At the GGA-PBEsol level, MgZnSnO4 [Imma, no. 74] (remark: without LO-TO splitting) shows a highest zone-center phonon frequency of 628 cm-1.
According to HSE, Mn2OSe [P3m1, no. 156] (under 1 GPa pressure) (remark: without LO-TO splitting) has a highest zone-center phonon frequency of 464 cm-1.
At the GGA-PBEsol level, zinc-blende AlAs [F-43m, no. 216] (+3% [001]/[110] shear strain) (remark: without LO-TO splitting) shows a highest zone-center phonon frequency of 356 cm-1. Experimentally, unstrained AlAs (zinc blende, F-43m) has a highest zone-centre phonon of 363 cm⁻¹ (Raman).
At the r²SCAN level, n = 2 Ruddlesden–Popper Sr3Ti2O7 (+0.8% (001) biaxial strain) (remark: without LO-TO splitting) shows a highest zone-center phonon frequency of 697 cm-1.
According to MACE-MPA-0 (machine-learned potential), C40 VSi2 (+1% (11-20) biaxial strain) (remark: without LO-TO splitting) has a highest zone-center phonon frequency of 382 cm-1.
At the GGA-PBEsol level, Zr2NTe [P6_3/mmc, no. 194] (remark: without LO-TO splitting) shows a highest zone-center phonon frequency of 491 cm-1.
According to HSE, InCu2Sb [R-3m, no. 166] (remark: doubtful: it relaxed to a cell whose proportions differ from the given one's by over 8%; without LO-TO splitting) has a highest zone-center phonon frequency of 148 cm-1.
At the PET-OMAD-S (machine-learned potential) level, Hf2Pt2GaSb [I-42d] (remark: without LO-TO splitting) shows a highest zone-center phonon frequency of 201 cm-1.
At the PET-OMat-S (machine-learned potential) level, CsRbLi2Te2 [P4mm, no. 99] (remark: without LO-TO splitting) shows a highest zone-center phonon frequency of 300 cm-1.
According to GGA-PBEsol, monoclinic Cu2SiS3 [Cc] (+3% biaxial strain in the (001) plane, other dimensions held) (remark: without LO-TO splitting) has a highest zone-center phonon frequency of 504 cm-1.
According to r2SCAN+D4, Ca3BAsO3 [P63/mmc] (remark: without LO-TO splitting) has a highest zone-center phonon frequency of 1304 cm-1.
At the DFT-LDA level, Hf4O [Pm-3m, no. 221] (remark: without LO-TO splitting) shows a highest zone-center phonon frequency of 492 cm-1.
At the SevenNet-l3i5 (machine-learned potential) level, BaNb2O6 [C2/m] (-2.4% uniaxial strain along [001], other dimensions held) (remark: without LO-TO splitting) shows a highest zone-center phonon frequency of 828 cm-1.
According to GGA-PBEsol, Mg3Hg2Te5 [R3m] (at 2 GPa) (remark: without LO-TO splitting) has a highest zone-center phonon frequency of 282 cm-1.
At the PET-OMAD-S+D3(BJ) (machine-learned potential) level, SrY2O4 [Cmcm, no. 63] (remark: without LO-TO splitting) shows a highest zone-center phonon frequency of 607 cm-1.
According to GGA-PBEsol, TiPdNiGa [F-43m, no. 216] (remark: without LO-TO splitting) has a highest zone-center phonon frequency of 228 cm-1.